Simulation summary

With DFT-LDA, we obtain for Si₂GeC [No. 115] a D(E) averaged from about 0.4 eV below to about 0.4 eV above E_F of 0.167 states/eV per atom and a highest zone-center phonon frequency of the computed cell of 632.5 cm⁻¹. With SCAN, we obtain for a neutral H interstitial in CaFCl [P63/mmc] (24-atom cell) a total magnetic moment per cell of 1 μB and a maximum local spin moment of 0.351 μB. Calculations on the (11-20) surface of Ga₂NAs [No. 156] (d_slab = 5.4 Å) with DFT (PBE) yield an E_vac − E_CBM of 4.55 eV. With MACE-MPA-0 (machine-learned potential), we obtain for GePb2SiC3Sn [Pmm2] an average volume per atom of 18.6 Å³/atom. Calculations on In-site Pb in Ga₃InSe₃S [No. 156] (substituted fraction x = 1/4) with PBE+D3(BJ) yield a substitution energy E_sub of 1.54 eV. Measurements on undoped Li3VO4 (Pmn21) find an optical gap of 3.87 eV (single crystal, UV-visible transmission edge). Calculations on a neutral Li-on-V antisite in Li3VO4 [Pmn21] (32-atom cell) with DFT (PBE) yield a calculated largest gap near E_F of 2.266 eV and a calculated energy separation between the highest filled and lowest empty states of 2.266 eV. Calculations on a neutral S-on-Sn antisite (next to 6 S) in Sn4S7Se [R3m] (24-atom cell, from the pure elements) with PBE+D3 (remark: doubtful: it includes the strain energy of another functional's geometry) yield a defect formation enthalpy ΔH_f of 3.02 eV. When Rb2SbBr6 (Fm-3m) is measured, a = 10.67 Å (K2PtCl6 type). Calculations on Rb₂SbBr₆ [No. 225] with DFT (PBEsol) yield an a-axis lattice constant of 10.62 Å, a theoretical density of 4.280 g/cm3, a mean nearest-neighbor separation of 2.919 Å and a shortest nearest-neighbor distance of 2.680 Å.